First-principles data

We ran r2SCAN on Pt₄AuCuSn₂ (Amm2) and found that its calculated energy band gap is 0.00 eV.
When ordered Hg₀.₅Cd₀.₅Se₀.₇₅Te₀.₂₅ (Pm) ((100)-plane biaxial strain: +1.5%) is calculated with PBEsol (remark: without LO-TO splitting), the highest optical phonon frequency at Γ is 181 cm-1.
We ran PBEsol on PtSb₂ (Fm3̄m) and found that its ΔEf is -0.28 eV per atom. Experimentally, PtSb2 (Pa-3) has a formation enthalpy of -159.6 kJ/mol (powder, high-temperature direct synthesis calorimetry).
We ran optB88-vdW on Bi2Pt (Fm-3m) and found that its electronic DOS in a window of about ±0.2 eV centered on the Fermi energy is 0.384 states/eV per atom.
We ran SCAN+rVV10 on TaNi₂B₄ (Immm) and found that its electronic DOS in a window of about ±0.2 eV centered on the Fermi energy is 0.365 states/eV per atom.
When CoSn₂ (I4/mcm) is calculated with PBEsol, the ρph(300 K) in the ab plane is 10.88 μΩ·cm, the phonon-induced electrical resistivity in the c direction at room temperature is 23.14 μΩ·cm, the electron-phonon coupling constant λ is 0.245 and the electron mean free path λ (300 K) is 11.56 nm.
When CuMgZnAlTe₄ (I4̄) is calculated with PBEsol, the static dielectric constant ε0 is 10.6.
When ordered K₀.₅Na₀.₅TaO₃ (Fm3̄m) is calculated with HSE06, the a is 7.930 Å, the ρ_calc is 6.926 g/cm^3 and the avg. NN distance rNN is 2.147 Å.
When Al₇P₂N₃Sb₂ (R3m) is calculated with HSE06, the ΔEf is -0.47 eV per atom.
When AlB2-type ZrB₂ is calculated with SCAN, the electronic DOS in a window of about ±0.4 eV centered on the Fermi energy is 0.100 states/eV per atom.
When ordered Mg₀.₂Zn₀.₈Te₀.₄Se₀.₆ (Cm) is calculated with PBEsol (remark: doubtful), the mean high-frequency relative permittivity is 7.482 and the orientationally averaged refractive index in the long-wavelength limit is 2.735.
We ran r2SCAN on ScNiF₆ (R3̄) and found that its atomic volume is 12.9 Å³/atom.
When La2Zr2O5Te2 (I4/mmm) (at 9 GPa) is calculated with PBEsol, the atomic volume is 18.3 Å³/atom.
We ran r2SCAN+D3(BJ) on BF₂ (P2₁/c) (at 1 GPa) and found that its a is 4.584 Å, its unit cell dimension b is 6.237 Å, its lattice parameter c is 6.224 Å, its ρ_calc is 2.247 g/cm^3, its avg. NN distance rNN is 1.321 Å and its min. F–1NN distance is 1.318 Å. In experiments on BF2 (P21/c), a = 4.826 Å (single crystal, single-crystal X-ray diffraction, on the paper's own axes). In experiments on BF2 (monoclinic, P21/c) at ambient pressure, the density is 1.92 g/cm³ (calculated from unit cell).
When NbMoS₃Se (P3m1) (uniaxially strained by +0.75% along [112̄0]) is calculated with r2SCAN+D3(BJ), the a is 3.286 Å, the lattice parameter c is 12.35 Å, the ρ_calc is 5.208 g/cm^3, the avg. NN distance rNN is 2.455 Å, the min. Se–1NN distance is 2.527 Å and the longest center-to-vertex distance in the Se coordination polyhedron is 2.534 Å.
When LaNi2In (R-3m) is calculated with SevenNet-l3i5 (machine-learned potential), the G_VRH is 27.51 GPa, the modulus of elasticity (Hill average) is 74.23 GPa, the elastic stiffness constant C11 is 134.0 GPa, the elastic stiffness constant C12 is 82.14 GPa, the elastic stiffness constant C13 is 48.81 GPa and the elastic stiffness constant C33 is 120.2 GPa.
We ran SevenNet-l3i5 (machine-learned potential) on ordered Ga₀.₂₅Al₀.₇₅As₀.₇₅Sb₀.₂₅ (Cm) and found that its G_VRH is 28.31 GPa, its modulus of elasticity (Hill average) is 73.34 GPa, its Poisson's ratio (Hill) is 0.295, its hardness (Vickers, empirical estimate) is 4.274 GPa, its longitudinal sound velocity vl (polycrystalline) is 4.880 km s⁻¹ and its shear sound speed (polycrystalline) is 2.629 km s⁻¹.
When KCdIrH₆ (F4̄3m) is calculated with PBEsol, the lowest zone-center optical phonon frequency (negative if imaginary) is 30.40 cm-1, the mean high-frequency relative permittivity is 5.231, the orientationally averaged refractive index in the long-wavelength limit is 2.287 and the double refraction (ne − no) is 0.000.
We ran HISS on Sn3Si3Ge2 (Cm) and found that its Si₃Ge–Sn₃Ge mixing energy (C2/m endmembers as reference) is 92.97 meV atom⁻¹.
When Na3Ba3P2Sb (P-62m) is calculated with PBEsol, the incompressibility is 34 GPa.
We ran HSE06 on chalcopyrite MgSiN₂ (I4̄2d) and found that its calculated direct gap Eg,dir is 5.024 eV. In the lab, MgSiN2 (Pna21) shows a smallest direct gap of 6.35 eV (film, optical transmittance).
When Ti2VSi2 (P4/mbm) is calculated with r2SCAN, the atomic volume is 14.4 Å³/atom.
We ran OFR2 on KPtF₆ (R3̄) (remark: doubtful: it includes the strain energy of another functional's geometry) and found that its ΔEf is -1.73 eV per atom.
We ran r2SCAN on CsNaCrCl₆ (P312) and found that its ΔEf is -1.59 eV per atom.